Computed values

compound, symmetry, case, functional, remark, computed E_gap [eV], expt.
α-GeSe, Pnma, on the r2SCAN+rVV10 structure, r²SCAN0, -, 2.1, "band gap = 1.0 eV (single crystal, optical absorption)"
chalcopyrite CuAlS2, I-42d, on the r2SCAN structure, CAM-B3LYP, -, 6.1, "band gap = 3.49 eV (chalcopyrite, direct)"
calcium aluminum oxide Ca12Al14O33, "I-4, No. 82", -, r²SCAN0, -, 4.1, "Ca12Al14O33 (I-43d): optical gap = 5.0 eV (approximate value, undoped insulating)"
cubic CsPbCl3, "Pm-3m, No. 221", lattice parameters and atomic positions from r2SCAN+rVV10, LC-ωPBE, -, 7.0, -
CdCr2Se4 spinel, -, geometry: r2SCAN, r²SCANh, -, 1.4, band gap = 1.3 eV (300 K)
Na2Ti6O13, C2/m, on the r2SCAN structure, DD-r²SCANH, -, 5.3, band gap = 3.5 eV (powder)
cesium vanadium oxide CsVO3, "Pbcm, No. 57", geometry: r2SCAN, "PBEsol+DMFT at 600 K, paramagnetic", -, 3.8, "optical gap = 3.37 eV (powder, indirect, Tauc plot)"
NdTe2, P4/nmm, -, B3LYP, 4f levels left out, 0.0, band gap = 0.48 eV
NaMgF3, Pnma, -, rVV10, -, 6.7, -
inverse spinel NiFe2O4, "Imma, No. 74", lattice parameters and atomic positions from r2SCAN+U, r²SCANh, -, 2.0, -
bixbyite-type Tl2O3, -, -, PBE0, -, 0.9, band gap = 1.4 eV (degenerate n-type)
beta-Ga2O3, -, -, r²SCANh, -, 4.0, band gap = 4.9 eV (monoclinic)
weissbergite (TlSbS2), "P-1, No. 2", lattice parameters and atomic positions from r2SCAN+rVV10, G0W0@PBE, -, 2.0, "band gap = 1.56 eV (300 K, indirect, reflectivity)"
defect chalcopyrite HgGa2Se4, -, lattice parameters and atomic positions from r2SCAN+rVV10, "G0W0@r²SCAN, plus r²SCAN's shift by spin-orbit coupling", -, 2.0, band gap = 1.95 eV
NaGe3P3, "Pmc2_1, No. 26", -, HSEsol, -, 1.8, "optical gap = 2.06 eV (at an unstated temperature, by diffuse reflectance)"
antifluorite K2Se, -, -, BEEF-vdW, -, 2.0, -
CsSbSe2, "P2_1/c, No. 14", lattice parameters and atomic positions from r2SCAN+rVV10, HISS, -, 2.2, -
sulvanite-type Cu3NbS4, -, -, HSE06+D3, -, 2.6, -
Li2CdGeS4, "Pmn2_1, No. 31", geometry: r2SCAN, "r²SCAN's gap plus its shift to 300 K, by r²SCAN's harmonic phonons, and in part a learned potential's expansion of a structure that it relaxed and DFT didn't", -, 2.4, band gap = 3.15 eV
BaGa2Ge2O8, "P2_1/c, No. 14", -, DFT (LDA), -, 3.5, -
CsGeB3O7, Pna21, -, B3LYP, -, 6.7, band gap = 5.76 eV
rock salt TmTe, "Fm-3m, No. 225", valence configuration includes 4f, DFT-PBE, -, 0.0, band gap = 0.3 eV (rocksalt)
LaCuOS, "P4/nmm, No. 129", geometry: r2SCAN, r²SCAN0, -, 3.8, "band gap = 3.14 eV (tetragonal, direct)"
defect stannite HgIn2Te4, -, lattice parameters and atomic positions from r2SCAN+rVV10, HISS, -, 1.4, "band gap = 0.9 eV (defect stannite, single crystal, 300 K, direct, E perpendicular to c, electroreflectance)"